Computed values

HSE06 run on Th2NAsO (P3m1, no. 156), +1% biaxial strain in the (0001) plane finished: computed energy band gap = 1.61 eV
r²SCAN run on LaTaO4 (I4_1/a, no. 88), +3.6% biaxial strain in the (001) plane, other dimensions held finished: lowest ω_opt(Γ) (< 0 if imaginary) = 83.37 cm⁻¹
r²SCAN+D3(BJ) run on GeF4 (I-43m, no. 217) (remark: doubtful: two programs disagree under rVV10) finished: atomic volume = 15.1 A^3/atom [experimental value: volume 16.50 Å³/atom (diffraction)]
HSE06 run on ZrWCoSi2 (I-4m2, no. 119), -3% biaxial strain in the (110) plane (remark: doubtful; without LO-TO splitting) finished: highest optical phonon frequency at Γ = 569 cm⁻¹
HSE06 run on Cs2ZrCl4Br2 (C2/m, no. 12) finished: lowest ω_opt(Γ) (< 0 if imaginary) = 28.67 cm⁻¹
GGA-PBEsol run on CaPt3ZnAl (P2/m, no. 10) finished: lowest ω_opt(Γ) (< 0 if imaginary) = 62.14 cm⁻¹
LDA run on Cd3HgS3Se (R3m) finished: C13 = 45.32 GPa, C33 = 96.54 GPa, C44 = 14.78 GPa, Poisson's ratio (Voigt–Reuss–Hill average) = 0.374, longitudinal wave velocity of the polycrystalline aggregate = 3.817 km/s, transverse sound velocity vt of the polycrystalline aggregate = 1.714 km/s
AM05 run on MoNiAl2 (Fm-3m, no. 225), +2% biaxial strain in the (001) plane finished: atomic volume = 13.5 A^3/atom
HSE06 run on CGe7 (P3m1, no. 156) finished: computed energy band gap = 0.00 eV
HSE06 run on LaTaPO (P4/nmm, no. 129) finished: density of electronic states g(E) within roughly 0.2 eV on either side of the Fermi level = 0.309 states/eV per atom
HSE06 run on SrAsH (P2_1/m, no. 11), -1.6% biaxial strain in the (010) plane finished: cell length a = 4.305 Å, b lattice parameter = 4.838 Å, unit-cell edge length c = 6.370 Å, volumetric mass density = 4.130 g/cm^3, average nearest-neighbor distance = 1.938 Å, shortest Sr–neighbor distance in the first coordination shell = 2.725 Å
GGA-PBEsol run on MgCd2Zn5S8 (P3m1, no. 156) finished: C33 = 131.2 GPa, C44 = 20.38 GPa, Poisson's ratio (Voigt–Reuss–Hill average) = 0.338, longitudinal wave velocity of the polycrystalline aggregate = 4.999 km/s, transverse sound velocity vt of the polycrystalline aggregate = 2.475 km/s, ΘD (elastic) = 300.2 K
r²SCAN run on MoGeSi (P-62m) finished: density of electronic states g(E) within roughly 0.2 eV on either side of the Fermi level = 0.584 states/eV per atom
PBEsol+SOC run on ScInS3 (P2_1/m, no. 11) finished: computed energy band gap = 1.56 eV
GGA-PBEsol run on Zr2TiNi (P4mm, no. 99) finished: formation energy per atom = -0.20 eV atom⁻¹
r²SCAN run on Al5N2P3 (R3m, no. 160) finished: volumetric mass density = 2.628 g/cm^3, average nearest-neighbor distance = 2.100 Å, cell length a = 3.557 Å, average distance from the Al site to its first coordination shell = 2.184 Å